compound; symmetry; system; functional; result; experimental value
wurtzite CdS; P63mc; -; DFT-PBEsol; "Hill-averaged shear modulus GH 17.37 GPa; Hill-averaged Young's modulus 47.60 GPa; elastic stiffness coefficient c11 85.67 GPa; elastic stiffness coefficient c12 52.24 GPa; elastic stiffness coefficient c13 44.81 GPa"; shear modulus 15 GPa (hexagonal, 293 K, polycrystal average from single-crystal data), Young's modulus 42 GPa (hexagonal, 293 K, polycrystal average from single-crystal data), C11 90.7 GPa, C12 58.1 GPa (wurtzite, 300 K), C13 45.67 GPa (hexagonal, single crystal, 298 K)
IrNi2Cu2; R-3m; -; revPBE; atomic volume 12.5 Å^3/atom; -
ordered Ge₀.₅Si₂.₅N₄; Pm, no. 6; -; PW91; electron effective mass 0.47 mₑ; -
Sn₃Sb₅; P4mm, no. 99; -; DFT (LDA); DOS near EF (about ±0.2 eV) 0.289 states/eV per atom; -
Re2V2S7Te; P3m1; -; PBE+D3(BJ); ΔEf -0.64 eV atom⁻¹; -
ScBN₂; P3m1, no. 156; -; GW (G0W0 from PBE); theoretical band gap Eg 2.81 eV; -
Ba₂SrZr₃O₉; Cmmm, no. 65; -; SevenNet-0 (machine-learned potential); atomic volume 15.2 Å^3/atom; -
ordered Sc₀.₂₅Ga₀.₂₅Al₀.₅N; P4/mmm, no. 123; -; PET-OMat-S (machine-learned potential); lowest optical phonon frequency at Γ (imaginary shown as negative) 128.2 1/cm; -
In; R-3m; -; DFT-PBEsol; atomic volume 26.1 Å^3/atom; In (I4/mmm): volume 26.14 Å³/atom (diffraction)
NbP; P6₃/mmc, no. 194; -; DFT-PBE; "ρ 6.336 g/cc; average nearest-neighbor distance 2.541 angstrom; a-axis lattice constant 3.438 angstrom; c-axis lattice parameter 6.342 angstrom; mean distance d_avg of the 6 nearest atoms from the P site 2.541 angstrom"; NbP (tetragonal, I41md): density 6.54 g/cm³ (theoretical density)
antifluorite Mg₂Sn; Fm3̄m, no. 225; keeping the Mg₂Pb lattice; PET-OMAD-S (machine-learned potential); lowest optical phonon frequency at Γ (imaginary shown as negative) 170.8 1/cm; -
CdCu; Amm2, no. 38; keeping the AuCu lattice; DFT-PBE; "DOS near EF (about ±0.2 eV) 0.308 states/eV per atom; average Fermi velocity 12.34 10⁵ m/s"; -
ordered Cd₀.₇₅Mg₀.₂₅Se₀.₇₅Te₀.₂₅; P3m1, no. 156; ε_[112̄0] = +0.5%, uniaxial; GLLB-SC; hole eff. mass (directional harmonic avg.) 0.471 mₑ; -
chalcopyrite AgInS₂; -; -1% biaxial strain parallel to (110); HSE06@PBE; theoretical band gap Eg 1.44 eV; unstrained AgInS2 (tetragonal chalcopyrite, I-42d): band gap 1.87 eV
ordered GaP₀.₆As₀.₄; R3m, no. 160; -1.2% biaxial strain parallel to (0001); DFT-PBE; "hole eff. mass (directional harmonic avg.) 0.149 mₑ; ΔE vs. the undeformed cell 3.371 meV atom⁻¹; ⟨σ∥⟩ (tension positive) -2.094 GPa"; -
Pd7Ge2Si2; P3m1; on the lattice of Ni7Ge2Si2; DFT-r2SCAN; DOS near EF (about ±0.4 eV) 0.315 states/eV per atom; -